Calculations on In2NP (space group P-4m2) with r²SCAN yield a V/N of 20.3 Å3/atom.
With GGA-PBEsol, we obtain for In2NAs (space group Cm) a V/N of 21.1 Å3/atom.
Calculations on C54 Si2Ti (space group Fddd) (ε_[010] = -1.2%, uniaxial) with GGA-PBE (remark: doubtful: the average over energy may be far from the value at the Fermi level itself, and can even change the other way) yield a density of states N(E) averaged over approximately EF ± 0.2 eV of 0.370 states/eV per atom.
Calculations on BIn2N3 (space group P63mc) with GGA-PBE yield a computed electronic band gap of 0.30 eV.
In experiments on unstrained GeS (orthorhombic layered alpha-GeS, Pnma), the band gap is 1.56 eV (300 K, optical absorption). With AM05, we obtain for GeS (space group R3m) ((0001) in-plane biaxial strain of +1.5%, no out-of-plane cell relaxation) a computed electronic band gap of 0.36 eV.
Calculations on W4S5Se3 (space group Cm) (Cm order with 40% unlike pairs) with GGA-PBE yield a computed electronic band gap of 0.94 eV.
With GGA-PBEsol, we obtain for TaPtSe4 (space group P2/m) a density of states N(E) averaged over approximately EF ± 0.2 eV of 0.570 states/eV per atom.
With GFN1-xTB (tight binding), we obtain for Ru11Mo (space group Pmm2) (+2% uniaxial strain along [100]) a strain energy of 5.274 meV per atom and a uniaxial tensile stress (negative in compression) of 5.534 GPa.
Calculations on ordered Sr0.5Ca0.5GaHF4 (space group I4/mmm) ((100) in-plane biaxial strain of +1%) with GGA-PBEsol yield a hole effective mass (harmonic mean over directions) of 7.274 m₀, a strain energy of 0.883 meV per atom and a mean biaxial stress (tension positive) of 1.467 GPa.
Calculations on ordered SnSe0.5Te0.5 (space group R-3m) with GGA-PBE yield a lattice parameter a of 4.411 Å, a lattice parameter c of 21.56 Å, a crystal density of 6.088 g/cm^3 and a mean nearest-neighbor separation of 3.084 Å.
Calculations on NaO2Sb (space group R-3m) with SevenNet-l3i5 (machine-learned potential) yield a Debye temperature derived from elastic moduli of 356.4 K.
With GGA-PBEsol, we obtain for Na3V6N11 (space group P4bm) (-3% uniaxial strain along [100]) a hole effective mass (harmonic mean over directions) of 1.658 m₀, a strain energy of 2.771 meV per atom and a uniaxial tensile stress (negative in compression) of -2.080 GPa.
With r²SCAN, we obtain for N7Ti4V3 (space group C2/m) (ε_[100] = +1%, uniaxial) a computed electronic band gap of 0.00 eV.
With PBE+D3(BJ), we obtain for ReSSe (space group R3m) a C13 of 37.86 GPa, a C33 of 62.77 GPa, a C44 of 18.06 GPa and a Hill-averaged Poisson ratio of 0.256.
In the lab, ZnS (sphalerite, F-43m) shows a band gap of 3.6 eV. With PBEsol+D3(BJ), we obtain for 15R-ZnS (space group R3m) a computed min. direct gap of 1.898 eV.
With MACE-MPA-0 (machine-learned potential), we obtain for NiPd2PtSi4 (space group Pm) a G_VRH of 65.40 GPa, a Hill Young's modulus EH of 172.1 GPa, a Hill-averaged Poisson ratio of 0.316, a longitudinal wave velocity of the polycrystalline aggregate of 5.361 km/s, a shear sound speed (polycrystalline) of 2.783 km/s and a Debye temperature derived from elastic moduli of 382.7 K.